DFT results

Formula  Space group  Case  Method  Remark  Calculated band gap [eV]  measured
MgSrC₂O₆  Pmc2₁  -  TPSS  -  4.63  -
beta-Li₂SO₄(001) slab  P2₁/c  8.0-Å-thick slab  DFT-PBE  -  5.71  -
SiGeO₄(110) slab  I4₁md  8.6-Å-thick slab  HSE06@PBE  -  4.96  -
Ge2Sb2Se2S3  Cm  -  r2SCAN+rVV10  doubtful: so small a gap may close between the k-points  0.06  -
FeLiSTe  P3m1  -  DFT-PBE  -  0.00  -
GeSi₃(100) slab  C2/m  H-capped slab of thickness 19.0 Å  DFT-PBEsol  -  0.68  -
NbHfC₂  -  (112̄0) surface slab, ≈8-Å-thick layer, film plane {110} in the underlying cubic frame  DFT-PBE  -  0.00  -
Sn₃S₂Se₄  Cm  -  PBE+D3(BJ)  -  0.59  -
NaLiTa2O6  R3  -  GW (G₀W₀@PBE)  -  4.80  -
anhydrite II (CaSO₄)  -  (100) surface, 7.0-Å-thick slab  HSE06@PBE  -  7.47  -
CoVB₂(100) slab  I4̄m2  7.4-Å-thick slab  DFT-r2SCAN  -  0.00  -
MoSSe  P3̄m1  -  HSE06@PBE  -  1.04  MoSSe (P3m1): band gap 1.96 eV (film, 1 layer, 13 K, scanning tunnelling spectroscopy)
Cd2SSe  P3m1  (11-20) surface, 8.6 Å film  DFT-PBE  -  1.66  -
NiAs-type IrSn  P63/mmc  -  DFT-r2SCAN  -  0.00  -
AlInN₂(010) slab  Pmc2₁  17.4-Å-thick slab  PBE0@PBE  -  2.68  Al0.5In0.5N (alloy, wurtzite, P63mc): optical gap 2.56 eV (film, sputtered on sapphire, degenerate n-type 10^20-10^21 cm-3, Burstein-Moss shifted)
Li₂NaSb  P6₃mc  -  DFT (LDA)  -  0.75  -
GeSb₂STe₃  R3m  -  DFT-HSE06  doubtful: the step to a band edge, which was taken from another method's bands, may not hold here  0.50  -
CsCl-type CsI(110) slab  Pm3̄m  9.9-Å-thick slab  HSE06@PBE  -  4.15  bulk CsI (Pm-3m): band gap 6.2 eV
As  -  (112̄0) surface slab, approximately 10 Å thick, with Sb on the outermost As sites  DFT-HSE06  -  0.23  -
GaAlMg₃O₆  Cm  -  DFT-r2SCAN  -  3.70  -
CoPtNi  Imm2  (010) surface, 9.1 Å film  DFT-PBE  -  0.00  -
CdCl2-type NiCl₂  -  -  DFT-r2SCAN  -  2.20  band gap 4.7 eV (single crystal, 100 K, photoconductivity)
TiZr₂HfSe₈  P2/m  2D form, 2L  r2SCAN+rVV10  -  0.37  -
K2MgH2F2  I4/mmm  -  HSE06@PBE  -  5.95  -
Be₂CaGe₂(100) slab  P4/nmm  6.1-Å-thick slab  DFT (LDA)  -  0.00  -
Li₅NaSb₂  P3m1  -  B3LYP  -  1.86  -
C  R-3m  -  DFT-HSE06  -  0.00  C (diamond, Fd-3m): band gap 5.47 eV (undoped)
rutile TiO₂  P4₂/mnm  -  PBE0+D3(BJ)-ATM  -  4.14  band gap 3.1 eV (rutile)
Al₂GaAs₃(112̄0) slab  P3m1  4.0-Å-thick slab  r2SCAN+D4  -  2.08  -
Sn₄S₅Se₃  Cm  -  HSE06@PBE  -  1.18  SnS1.25Se0.75 (alloy, P-3m1): optical gap 1.71 eV (300 K, piezoreflectance)
NiCoSi₂(010) slab  Pmc2₁  17.5-Å-thick slab  DFT-r2SCAN  -  0.00  -
rock-salt RbF  -  -  HSE06@PBE  -  7.79  band gap 10.4 eV